DFT results

[AM05] ordered In0.25Ga0.5Al0.25As(11-20) slab in R3m, no. 160, 8.3 Å thick layer: calculated smallest direct gap = 1.287 eV
[HSE06@PBE] HfO2(001) slab in Pbca, no. 61, 15.1 Å thick layer: calculated smallest direct gap = 5.153 eV; vs lab value: bulk HfO2 (phase not stated): smallest direct gap = 5.9 eV
[r²SCAN+D3(BJ)] ordered Mg0.2Cd0.8Se in R3m, no. 160: calculated smallest direct gap = 1.208 eV
[HSEsol] quartz-type GeO2(0001) slab, 5.8 Å thick layer: calculated smallest direct gap = 3.452 eV; vs lab value: bulk GeO2 (hexagonal, quartz type, P3121): band gap = 6.6 eV
[HSE06@PBE] Ta2O5 in C2/m, no. 12: calculated smallest direct gap = 3.893 eV; vs lab value: Ta2O5 (Amm2): band gap = 4.0 eV (powder, diffuse reflectance)
[HSE06@PBE] beta-Si3N4(0001) slab, 7.3 Å thick layer: calculated smallest direct gap = 3.272 eV; vs lab value: bulk Si3N4 (c (cubic), Fd-3m): band gap = 4.8 eV
[HSE06@PBE] ordered Ga0.5Al0.5N, (11-20)-oriented film, thickness: approx. 8 Å: calculated smallest direct gap = 3.427 eV
[PBE0@PBE] MgTe(10-10) slab in P6_3mc, no. 186, 12.0 Å thick layer: calculated smallest direct gap = 3.383 eV; vs lab value: bulk MgTe (F-43m): band gap = 3.5 eV (quoted in the Experimental column of Table 1)
[PBE0@PBE] PbF4 in I4/mmm, no. 139, atomically thin sheet, 2 ML: calculated smallest direct gap = 5.337 eV
[DFT (LDA)] ordered Cd0.5Hg0.5Te(11-20) slab in P3m1, no. 156, 11.5 Å thick layer: calculated smallest direct gap = 0.792 eV
[HSE03] TlSe(101) slab in I4/mcm, no. 140, 10.3 Å thick layer (remark: doubtful: the cells may differ in a second way, such as a distortion that only some of them made, so their differences needn't come from the stated change): calculated smallest direct gap = 1.210 eV; vs lab value: bulk TlSe (I4/mcm): smallest direct gap = 1.05 eV (along c, polarised optical measurement)
[DFT (r2SCAN)] AlScY2O6(11-20) slab in P-6m2, no. 187, 7.0 Å thick layer: calculated smallest direct gap = 3.703 eV
[DFT (r2SCAN)] α-CaF2(111) slab, 15.7 Å thick layer: calculated smallest direct gap = 7.838 eV; vs lab value: bulk CaF2 (fluorite, Fm-3m): smallest direct gap = 11.7 eV (single crystal, Γ15-Γ1 interband transition, above exciton peak, reflection spectra)
[DFT (PBEsol)] YZnPO in R-3m, (11-20) surface, 9.6 Å film: calculated smallest direct gap = 1.189 eV
[PBEsol+D3(BJ)] MgCd2Cl6 in P-31m: calculated smallest direct gap = 3.777 eV
[HSEsol] Cd2HgSeTe2 in P3m1, (11-20) surface, 9.0 Å film: calculated smallest direct gap = 1.749 eV
[HSEsol] zinc-blende GaAs in F-43m, (110) surface, 4.0 Å film: calculated smallest direct gap = 2.468 eV; vs lab value: bulk GaAs (F-43m): band gap = 1.43 eV (bulk)
[HSE06@PBE] ordered Mg0.5Zn0.5O(11-20) slab in P3m1, no. 156, 6.5 Å thick layer: calculated smallest direct gap = 3.996 eV; vs lab value: Mg0.5Zn0.5O (alloy, P63mc): band gap = 4.5 eV (film)
[DFT (r2SCAN)] MgS2 in R-3m, no. 166: calculated smallest direct gap = 1.487 eV
[HSE06@PBE] InYSSe2 in R3m, no. 160, atomically thin sheet, 1-layer: calculated smallest direct gap = 2.824 eV
[rVV10] orthorhombic BaCl2: calculated smallest direct gap = 4.956 eV
[HSE06+D3(BJ)] ordered MgSn0.5Si0.5N2 in I-4, no. 82: calculated smallest direct gap = 3.569 eV
[optB88-vdW] Ge5Si(010) slab in Imm2, no. 44, H-terminated 12.1 Å slab: calculated smallest direct gap = 1.003 eV
[hybrid DFT (HSE06)] marcasite-type RuSb2 in Pnnm, (010) surface, 16.7 Å film (remark: doubtful: the step to a band edge, which was taken from another method's bands, may not hold here): calculated smallest direct gap = 0.748 eV; vs lab value: bulk RuSb2 (orthorhombic marcasite-type, Pnnm): smallest direct gap = 0.79 eV (single crystal, along c, infrared reflectivity)